{"formula": "ScAlN2", "sg": "I41/amd", "xc": "HSEsol", "calculated smallest direct gap [eV]": 2.148}
{"formula": "PtNiGe", "sg": "Pm", "case": "ε_biax = +1.6% in the (010) plane", "xc": "MS2", "density of states within about 0.4 eV of the Fermi level [states/eV per atom]": 0.273}
{"formula": "PdNiGe2", "sg": "Pmn21", "case": "uniaxial strain ε = +0.5% along [001]", "xc": "DFT-LDA", "calculated band gap [eV]": 0.00}
{"formula": "Cs3YBr6", "sg": "Fm-3m", "case": "at 1.5 GPa", "xc": "r2SCAN meta-GGA", "remark": "doubtful", "hole mass (harmonic mean over directions) [m_e]": 2.324}
{"formula": "ZrTi5N6", "sg": "C2/m", "case": "ε_biax = +2% in the (001) plane", "xc": "DFT (PBE)", "density of states within about 0.4 eV of the Fermi level [states/eV per atom]": 0.447, "energy relative to the unstrained cell [meV/atom]": 11.84, "mean in-plane stress, positive in tension [GPa]": 9.414}
{"formula": "GeSc2SeTe3", "sg": "Imm2", "xc": "DFT (PBE)", "volume [Å³/atom]": 28.5}
{"formula": "Y2Re4SiGeC2", "sg": "Amm2", "xc": "r2SCAN meta-GGA", "volume [Å³/atom]": 15.8}
{"formula": "ZrPt2NiSi4", "sg": "Pm", "case": "uniaxial strain ε = -1.2% along [001]", "xc": "r2SCAN meta-GGA", "density of states within about 0.2 eV of the Fermi level [states/eV per atom]": 0.484}
{"formula": "GaAlO3", "sg": "R-3c", "xc": "DFT (PBE)", "remark": "doubtful: it includes the strain energy of another functional's geometry", "formation energy [eV/atom]": -2.23}
{"formula": "AlB3N4", "sg": "Imm2", "xc": "HSE06@PBE", "calculated smallest direct gap [eV]": 4.247}
{"formula": "Co", "sg": "Fd-3m", "xc": "DFT-LDA", "mean distance to the nearest neighbour [Å]": 2.361, "lattice constant a [Å]": 6.313, "shortest distance from Co to another atom [Å]": 2.232}
{"formula": "zinc-blende InN", "case": "uniaxial strain ε = -1.5% along [110]", "xc": "PET-OMat-S (machine-learned potential)", "remark": "without LO-TO splitting", "highest zone-center phonon [cm-1]": 443, "expt.": "InN (F-43m): highest zone-centre phonon = 457 cm⁻¹ (film, Raman scattering)"}
{"formula": "In4TeSeS2", "sg": "Pm", "case": "ε_biax = -2.25% in the (001) plane", "xc": "DFT (PBEsol)", "remark": "doubtful: the gap is so narrow that the bands may be crossed or inverted", "calculated band gap [eV]": 0.10}
{"formula": "Nb6Zn7", "sg": "R-3m", "case": "ε_biax = -4.5% in the (0001) plane", "xc": "DFT-LDA", "strain normal to the (0001) plane [%]": 3.640}
{"formula": "Ba2Ca3Co9", "sg": "R3m", "xc": "DFT (PBE)", "volume [Å³/atom]": 18.9}
{"formula": "Pb5SSe2Te2", "sg": "R3m", "xc": "HSE06 hybrid DFT", "calculated band gap [eV]": 0.81}